Computed values

compound  symmetry  system  method  remark  result  lab value
wurtzite InAs  -  point defect Al_In, with 25% aluminum  HSE06  doubtful  calculated max. energy gap near E_F 0.818 eV; calculated energy of the lowest unoccupied state relative to the highest occupied state 0.818 eV  InAs (wurtzite, P63mc): band gap = 0.44 eV (nanostructure, 300 K, polarized photocurrent spectroscopy)
orthorhombic Pb4SnSe2Te3  Imm2  point defect V_Te (q = 0) (site 3 of 3), 30-atom cell, μ_i = μ_i(pure element)  TM  doubtful: it includes the strain energy of another functional's geometry  formation enthalpy 2.2 eV  -
rhombohedral Mg2ScWO6  R3  point defect Ca_Mg (site 2 of 2), 1 in every 8 substituted  r²SCAN  doubtful  energy of substitution -0.4 eV  -
orthorhombic ordered Mg0.5Cd0.5O (100)  Pmmn  film 9.4 angstroms in thickness  HISS  -  E_vac − E_CBM 3.4 eV  -
stannite Cu2ZnGeSe4  I-42m  point defect Au_Ge, 1 in every 4 substituted  r2SCAN+rVV10  doubtful: a missing or small moment may come from starting with too little spin, or none  calculated energy of the lowest unoccupied state relative to the highest occupied state 0.000 eV  -
orthorhombic Al2SSe2 (010)  Imm2  film 11.3 angstroms in thickness  rMS-RPBEl  -  ionization energy 6.4 eV  -
orthorhombic K2TlBr3  Immm  -  PET-OMat-S (machine-learned potential)  -  V/N 38 Å³ per atom  -
Hf3Te  P1  P substituting for Te, 1 in 8  r²SCAN  -  DOS within ~0.4 eV of E_F 0.610 states/eV per atom  -
monoclinic InAsS  P2_1/m  -  HSE06  -  calculated energy of the lowest unoccupied state relative to the highest occupied state 0.000 eV  -
tetragonal Ca6RuO8  I4/mmm  -  r²SCAN  doubtful: the average over energy may be far from the value at the Fermi level itself, and can even change the other way  DOS within ~0.4 eV of E_F 0.207 states/eV per atom; spin polarization ratio near the Fermi energy -99.95 %  -
hexagonal GdCd3 (10-10)  P6_3/mmc  film 11.4 angstroms in thickness  GGA-PBEsol  -  spin polarization ratio near the Fermi energy -46.46 %; largest on-site spin moment 7.054 μB  -
monoclinic Lu4Te3S2O2  C2  -  GGA-PBEsol  doubtful: the k-mesh, or the interpolation on it, may be too coarse  optical transition energy (median) 3.296 eV  -
TaFeB4  P6/mmm  -  HSE06  doubtful: it includes the strain energy of another functional's geometry  heat of formation -0.2 eV per atom  -
trigonal Cs2CoS2F  P-3m1  point defect V_S (q = 0), simulation box of 24 atoms  BEEF-vdW  doubtful  total magnetization of the cell 2 μB; largest on-site spin moment 0.610 μB  -
triclinic Ag2Mo2O7  -  point defect Hg_Ag (5-fold site), 1 in every 8 substituted  GGA-PBEsol  doubtful  total magnetization of the cell 0.290 μB; largest on-site spin moment 0.030 μB  -
tetragonal KMnCl3  I4/mcm  -  r²SCAN  -  largest on-site spin moment 4.441 μB  KMnCl3 (β, Pnma): ordered moment = 3.78 μB (for Mn, spiral magnetic structure)